LDA run on orthorhombic Zn7S6Se in Imm2 finished: volume = 19.1 Å³/atom
PBE run on tetragonal Zr3GeO8 in I-42m, biaxially strained by +0.8% in the (001) plane finished: volume = 11.3 Å³/atom; vs observed: unstrained Zr3GeO8 (I-42m): volume = 10.91 Å³/atom (diffraction)
PBEsol run on hexagonal HfB2, [0001] axis strained uniaxially by +3% finished: volume = 9.9 Å³/atom; vs observed: unstrained HfB2 (P6/mmm): volume = 9.90 Å³/atom (diffraction)
PBEsol run on monoclinic HfTi2TaO8 in Pm, lattice parameters set to HfTi2VO8 values finished: density of states within about 0.4 eV of the Fermi level = 0.415 states/eV per atom, spin polarisation near the Fermi level = 30.76 %, largest spin moment on one atom = 0.239 μB
LDA run on YGaN2 in P-4m2 (remark: without LO-TO splitting) finished: top optical phonon = 614 cm-1
PBE+D3(BJ) run on PbSiAs2, sheet finished: mean in-plane Young's modulus of the sheet = 60.99 N/m
PET-OMat-S (machine-learned potential) run on monoclinic Hf2WSiO8 in Pm finished: volume = 11.4 Å³/atom
PBEsol run on cubic ordered Sn0.125Si0.375Ge0.5 in P-43m finished: volume = 23.0 Å³/atom
MACE-MPA-0 (machine-learned potential) run on orthorhombic TaNb5N6 in Pmm2, [100] axis strained uniaxially by -2% finished: energy relative to the unstrained cell = 7.192 meV/atom, uniaxial stress, positive in tension = -10.63 GPa
PET-OMat-S (machine-learned potential) run on cubic Sc3GaC in Pm-3m finished: volume = 18.0 Å³/atom
WC run on trigonal In5AlN6 in P31m (remark: doubtful: the gap is so narrow that the bands may be inverted) finished: hole mass (harmonic mean over directions) = 0.143 m_e
PBE run on trigonal ordered Ga0.75Al0.25As in P3m1 finished: elastic constant C33 = 139.5 GPa, elastic constant C44 = 32.14 GPa, Poisson's ratio (Hill average) = 0.238, Vickers hardness (empirical estimate) = 5.976 GPa, longitudinal speed of sound in a polycrystal = 4.954 km/s, transverse speed of sound in a polycrystal = 2.904 km/s
HSE06@PBE run on rock-salt RbH in Fm-3m, +0.75% biaxial strain in the (001) plane finished: calculated smallest direct gap = 3.825 eV; vs observed: unstrained RbH (Fm-3m): band gap = 4.91 eV (powder, optical transmission)
PBE+D3 run on InAlSb2 in R3m, +6.75% shear strain between [11-20] and [0001] finished: calculated band gap = 0.19 eV
r2SCAN run on tetragonal Ru2Ir2Cu3Al7 in P4mm finished: density of states within about 0.4 eV of the Fermi level = 0.252 states/eV per atom
PBEsol run on rhombohedral HfWCGe in R3m, lattice parameters set to HfWCSi values finished: density of states within about 0.2 eV of the Fermi level = 0.361 states/eV per atom, mean Fermi velocity = 4.346 10⁵ m/s